We ran DFT-r2SCAN on monoclinic TlSbF4 [#5] (-2% isotropic strain within the (001) plane) (remark: without LO-TO splitting) and found that its top zone-centre optical mode is 507 cm^-1.
When Ta2GeB [P63/mmc] is calculated with PET-OMat-S (machine-learned potential), the shear modulus (VRH average) is 105.6 GPa, the Young's modulus (Voigt–Reuss–Hill average) is 266.5 GPa, the elastic stiffness constant C11 is 270.1 GPa, the elastic stiffness constant C12 is 101.2 GPa, the elastic stiffness constant C13 is 157.5 GPa and the elastic stiffness constant C33 is 341.8 GPa.
When orthorhombic LaInSb2Te6 [#44] is calculated with SevenNet-l3i5 (machine-learned potential), the mean atomic volume is 34.8 Å³ per atom.
We ran MACE-MPA-0 (machine-learned potential) on trigonal ZrWAlC [#164] (remark: without LO-TO splitting) and found that its top zone-centre optical mode is 487 cm^-1.
We ran DFT-r2SCAN on rhombohedral MgZrN2 [#166] (external pressure of 15 GPa) and found that its computed direct gap E_g,dir is 2.356 eV.
We ran rVV10 on trigonal Sn2ZrS4Se2 [#156] and found that its hole conductivity effective mass (directional harmonic mean) is 0.340 m_e, its shear modulus (VRH average) is 20.77 GPa, its Young's modulus (Voigt–Reuss–Hill average) is 52.35 GPa, its elastic stiffness constant C11 is 111.9 GPa and its elastic stiffness constant C12 is 30.33 GPa.
Experiment gives unstrained ZnS (F-43m) a band gap of 3.7 eV (295 K, optical transmission). When rhombohedral ZnS [#160] (at the lattice parameters of ZnSe) is calculated with DSH+SOC, the computed direct gap E_g,dir is 3.253 eV.
When HfWO4 [Cmmm] is calculated with DFT-HSE06, the computed bandgap energy is 0.00 eV.
When trigonal Zr2Ni4ZnAl [#164] is calculated with r²SCAN+rVV10, the mean atomic volume is 14.2 Å³ per atom.
When rhombohedral V2InN [#166] is calculated with DFT-PBEsol, the mean ρ_0 × λ over crystal directions is 8.095 10⁻¹⁶ Ω m², the bulk resistivity × MFP, basal plane is 8.105 10⁻¹⁶ Ω m², the ρ_0λ along c is 8.075 10⁻¹⁶ Ω m², the Poisson's ratio (Voigt–Reuss–Hill average) is 0.322, the aggregate compressional wave velocity V_P is 5.919 km s⁻¹ and the isotropic aggregate V_S is 3.032 km s⁻¹.
When cubic VNi2Al [#225] is calculated with DFT (LDA) (remark: doubtful: it includes the strain energy of another functional's geometry), the enthalpy of formation is -0.40 eV per atom.
As measured, unstrained Ca3N2 (α, anti-bixbyite, Ia-3) has a band gap of 1.55 eV. When trigonal Ca3N2 [#164] (+2.4% isotropic strain within the (10-10) plane) is calculated with DFT-HSE06, the computed bandgap energy is 2.48 eV.
When tetragonal ordered Mg0.4Cd0.6Te [#119] is calculated with DFT-PBEsol (remark: without LO-TO splitting), the top zone-centre optical mode is 276 cm^-1.
We ran PET-MAD-S 1.6+D3(BJ) (machine-learned potential) on tetragonal ordered In0.5Sc0.5N [#122] and found that its shear modulus (VRH average) is 48.16 GPa, its Young's modulus (Voigt–Reuss–Hill average) is 129.4 GPa, its elastic stiffness constant C11 is 170.2 GPa, its elastic stiffness constant C12 is 120.6 GPa, its elastic stiffness constant C13 is 122.2 GPa and its elastic stiffness constant C33 is 175.0 GPa.
Measurements on CuMnAs (tetragonal Cu2Sb type, P4/nmm) find an ordered moment of 3.6 μB (film, for Mn, 300 K, neutron diffraction). When tetragonal CuMnAs [#129] (-2% isotropic strain within the (001) plane) is calculated with PBEsol+SOC (remark: not the ground state), the near-Fermi-level density of states (DOS, window half-width ≈ 0.2 eV) is 0.637 states/eV per atom, the largest on-site spin moment is 2.577 μB and the largest magnitude of the atomic orbital moment μ_L is 0.013 μB.
In experiments on unstrained Nb2O5 (phase not stated), the band gap is 3.4 eV (approximate). When R-Nb2O5 (ε = -3% along [001], all other strain components zero) is calculated with HISS, the computed bandgap energy is 4.23 eV.
When NaBeAs [P4/nmm] is calculated with DFT-HSE06, the computed bandgap energy is 1.97 eV.
We ran DFT-r2SCAN on tetragonal Mo2RuIr5Al4 [#139] and found that its minimum optical phonon frequency ω_min at the Γ point (imaginary modes negative) is 101.9 cm^-1.
When CdZn2HgSeTe3 [Cm] (+2% biaxial strain in the (001) plane, other dimensions held) is calculated with PET-OMAD-S+D3(BJ) (machine-learned potential) (remark: without LO-TO splitting), the top zone-centre optical mode is 185 cm^-1.
We ran PBEsol+D3 on hexagonal AgAuAl2O4 [#187] (+1% [0001] uniaxial strain) and found that its mean atomic volume is 11.0 Å³ per atom.
When rhombohedral MgGeN2 [#166] (+1% [11-20] uniaxial strain) is calculated with PET-OMAD-S (machine-learned potential), the mean atomic volume is 9.5 Å³ per atom.
We ran GLLB-SC on HfTi2SnC4 [P3m1] (remark: doubtful) and found that its effective mass of electrons is 1.09 m_e.
When orthorhombic BaMgAuGa2 [#44] is calculated with DFT-r2SCAN, the unit cell dimension a is 4.462 angstrom, the b-axis lattice constant is 4.623 angstrom, the c-axis length is 11.46 angstrom, the mass density is 6.998 g/cm^3 and the average distance from each atom to its closest neighbor is 2.852 angstrom.
When orthorhombic RuGe2 [#58] (at the lattice parameters of PtGe2) is calculated with WC, the near-Fermi-level density of states (DOS, window half-width ≈ 0.2 eV) is 0.159 states/eV per atom.